Calculated properties

Within PBE0@PBE, the (11-20) facet of CaGaGeH [P3m1, trigonal] (4.2 Å film) is found to have a computed energy gap of 1.7 eV. Within DFT-PBE, GeNiPdSi [Pmn21, orthorhombic] is found to have an average DOS within approximately ±0.2 eV of the Fermi level of 0.279 states/eV per atom. Within DFT-PBE, the (010) facet of AlGaIn2Sb4 [Cm, monoclinic] (6.8 Å film) is found to have an EA of 4.5 eV. The (0001) facet of alpha-gallium oxide [R-3c, rhombohedral] (9.0 Å film) was studied in rVV10 (remark: doubtful: it includes the strain energy of another functional's geometry), where its surface energy γ equals 1.4 J/m2. MgO2Zn [P3m1, trigonal] was studied in DFT-PBE, where its enthalpy of formation equals -2.0 eV atom⁻¹. Within HSE06@PBE, the (101) facet of Bi2O2Se (bismuth oxyselenide) [I4/mmm, tetragonal] (11.1 Å film) is found to have an EA of 3.0 eV. Within EAM (force field), the (11-20) facet of AlZr [P-6m2, hexagonal] (10.8 Å film) is found to have a surface energy γ of 1.3 J/m2. An atomically thin sheet of 1T-tantalum disulfide (1 layer) was studied in DFT (LDA), where its vacuum work function equals 5.2 eV. Experiment gives TaS2 (P-3m1) a work function of 5.2 eV.